Computed values

NaBa2CsCl6 (space group R3) by HSE06 → calculated bandgap 6.39 eV
orthorhombic CaCu₂ (space group Imma), same cell size and shape as CaAu₂ by HSE06 → calculated bandgap 0.00 eV
TiMo2RuN2 (space group Imm2) by LDA → calculated bandgap 0.00 eV
tetragonal LaRu₂BGe₂ (space group P4/mmm) by SOGGA → calculated bandgap 0.00 eV
monoclinic La₂Ag₂O₅ (space group C2/m), ε_biax = -4.5% in the (100) plane by HSE06 → calculated bandgap 0.00 eV
orthorhombic Hf₂Zr₂CN₃ (space group Pmm2), same cell size and shape as Hf₂Ti₂CN₃ by LAK → calculated bandgap 0.00 eV
BaCdOPo (space group P63mc) by DD-r2SCANH → calculated bandgap 1.94 eV
tetragonal InAl₂P₃ (space group I4̄m2), ε_biax = +1% in the (001) plane by DD-PBE0 → calculated bandgap 2.21 eV
CsRbV2N4 (space group F-43m) by mBJ → calculated bandgap 0.95 eV
MgSn2S3 (space group I4/mmm) by HSE06 → calculated bandgap 0.94 eV
rhombohedral Cu₂Ni₃Sn₂ (space group R3̄m), same cell size and shape as Au₂Ni₃Sn₂ by HISS+SOC → calculated bandgap 0.00 eV
SrCr2C2 (space group I4/mmm), -0.5% biaxial strain in the (001) plane by r2SCAN+rVV10 → calculated bandgap 0.00 eV
monoclinic CaHfGeO₅ (space group C2/c) by HSE06 → calculated bandgap 5.63 eV
monoclinic Pb₂MgSn₃Se₆ (space group C2/m) by HSE06 → calculated bandgap 0.79 eV
rhombohedral ScTiN₂ (space group R3̄m) by HSE06 → calculated bandgap 0.00 eV
tetradymite-type Bi₂Te₂Se (space group R3̄m), under uniaxial strain of +3% in the [11̄00] direction, other dimensions fixed by evGW@r2SCAN → calculated bandgap 0.63 eV [experimental value: unstrained Bi2Te2Se (R-3m): band gap = 0.29 eV (maximum of Bi2Te3-Bi2Se3 alloy series, near this composition)]
tetragonal LiSr₂BiO (space group P4/mmm) by B1WC → calculated bandgap 0.63 eV
tetragonal BaLuF₅ (space group P4/mmm) by HSE06 → calculated bandgap 8.78 eV
rhombohedral Ba₃Sc₄O₉ (space group R3̄) by HSE06 → calculated bandgap 5.12 eV
hawleyite (cadmium sulfide), ε_biax = +0.5% in the (110) plane by HSE06 → calculated bandgap 1.86 eV [experimental value: unstrained CdS (cubic, F-43m): band gap = 2.5 eV (298 K)]
tetragonal Lu₂WO₆ (space group I4̄2m) by HSE06 → calculated bandgap 5.62 eV
tetragonal lithium aluminum selenide (space group I4̄2d) by HISS → calculated bandgap 4.30 eV [experimental value: LiAlSe2 (Pna21): band gap = 3.6 eV (powder, optical band gap)]
cubic LaCu₄In (space group F4̄3m) by WC (remark: doubtful: the gap is so narrow that the bands may be crossed or inverted) → calculated bandgap 0.07 eV
tetragonal LaScCu₂O₂Te₂ (space group P4mm) by PBEsol → calculated bandgap 0.35 eV